Computed values

Q: What does GGA-PBEsol give for CdSnAs2 (cadmium tin arsenide) (space group Amm2)?
A: The formation energy is -0.03 eV per atom.
Experiment gives CdSnAs2 (I-42d) a formation enthalpy of -60.7 kJ/mol.

Q: What does RPA@r²SCAN give for MoWSi4 (molybdenum tungsten silicide) (space group P4/nmm)?
A: The formation energy is -0.36 eV per atom.

Task: estimate the PET-MAD-S 1.6 (machine-learned potential) result for MgHg5S6 (magnesium mercury sulfide) (space group C222).
Answer: bulk modulus 55 GPa

Q: What does HSE06 hybrid DFT give for In2Al5P5Sb2 (space group R3m) (-3% uniaxial strain along [11-20])?
A: The lattice constant a is 4.091 Å, the lattice constant c is 70.80 Å, the density is 3.782 g/cm³, the mean distance to the nearest neighbour is 2.449 Å, the shortest distance from P to its first shell of neighbours is 2.352 Å and the longest distance from P to its first shell of neighbours is 2.560 Å.

Task: estimate the GGA-PBEsol result for Pb2ZrTiO6 (lead zirconium titanium oxide) (space group Pmm2) ((001) in-plane biaxial strain of +0.75%).
Answer: lowest optical phonon at the zone centre (negative if imaginary) -57.45 cm⁻¹, mean electronic relative permittivity 6.566 and long-wavelength refractive index (mean over directions) 2.562
When PbZr0.5Ti0.5O3 (alloy, P4mm) is measured, the refractive index is 2.54 (film, ellipsometry at 633 nm). When PbZr0.5Ti0.5O3 (perovskite, P4mm) is measured, the electronic permittivity is 5.64 (film, spectroscopic ellipsometry).

Task: estimate the WC result for Ge4SiC5 (space group Cm) (remark: doubtful: it includes the strain energy of another functional's geometry).
Answer: formation energy 0.58 eV per atom

Task: estimate the SevenNet-0 (machine-learned potential) result for the Fe-Co-In compound FeCoIn (space group I4mm) (remark: doubtful: it relaxed to a cell whose proportions differ from the given one's by over 8%).
Answer: volume 14.7 Å³ per atom

Task: estimate the HSE12 result for Mg5SSe4 (space group Immm).
Answer: calculated band gap 2.97 eV

Task: estimate the r²SCAN+D3(BJ) result for C7H4F2Se (space group P21/m) (P = 0.5 GPa) (remark: doubtful: the cell isn't fully relaxed; without LO-TO splitting).
Answer: highest zone-center phonon frequency 3201 cm⁻¹

Q: What does GGA-PBEsol give for Mn2FeSi (manganese iron silicide) (space group P4/mmm)?
A: The volume is 11.1 Å³ per atom.

Q: What does GGA-PBEsol give for Cd4Zn4Se7Te (space group P3m1)?
A: The formation energy is -0.55 eV per atom.

Task: estimate the BEEF-vdW result for ZnBr2 (zinc bromide) (space group P-3m1).
Answer: volume 28.1 Å³ per atom
When ZnBr2 (I41/acd) is measured, the volume is 29.42 Å³/atom (diffraction).

Task: estimate the revTPSS result for η-AuSn4 (space group Ccce) (+3.6% [100] uniaxial strain).
Answer: density of states within about 0.2 eV of the Fermi level 0.482 states/eV per atom

Task: estimate the DFT-LDA result for the Fe-Ni compound Fe3Ni (space group Cmmm).
Answer: orbital moment of the most magnetic element 0.049 μB

Q: What does GGA-PBEsol give for AgInGeS4 (space group I-4)?
A: The volume is 23.8 Å³ per atom.

Task: estimate the HSE06 hybrid DFT result for the Ru-Sn-Pb compound Ru2Sn3Pb (space group Fmm2).
Answer: lowest optical phonon at the zone centre (negative if imaginary) 77.05 cm⁻¹